First-principles data

Task: estimate the r2SCAN result for CaNiGa2 (space group Cmcm).
Answer: volume 18.0 Å³ per atom
As measured, it has a volume of 18.29 Å³/atom (293 K, diffraction).

Q: What does r2SCAN give for Sr<sub>2</sub>BiSbO<sub>6</sub> (space group P2<sub>1</sub>/c, No. 14)?
A: The formation energy is -2.24 eV per atom.

Q: What does r2SCAN give for MnNiP (space group P-62m, No. 189)?
A: The net magnetic moment is 0.00 μB per atom.

Q: What does r2SCAN+rVV10 give for KSb(BF<sub>4</sub>)F<sub>3</sub> (space group R3m, No. 160)?
A: The net magnetic moment is 0.00 μB per atom.

Q: What does r2SCAN give for CsSnF<sub>3</sub> (space group R3c, No. 161)?
A: The density is 4.40 g/cm³, the energy above competing phases is 41 meV/atom and the cohesive energy is 3.99 eV/atom.

Task: estimate the r2SCAN+rVV10 result for Cs<sub>2</sub>GeCl<sub>2</sub>F<sub>4</sub> (space group I4/mmm, No. 139).
Answer: calculated band gap 5.01 eV

Q: What does r2SCAN give for ThZrN2S (space group P3m1)?
A: The hole mass in the heaviest direction is 0.96 mₑ, the holes' distance to the next band at their edge is 1.23 eV, the electrons' least distance to the next band, among the states near their edge is 1.56 eV and the holes' least distance to the next band, among the states near their edge is 1.10 eV.

Q: What does r2SCAN give for MgCrN<sub>2</sub> (space group R-3m, No. 166)?
A: The net magnetic moment is 0.50 μB per atom.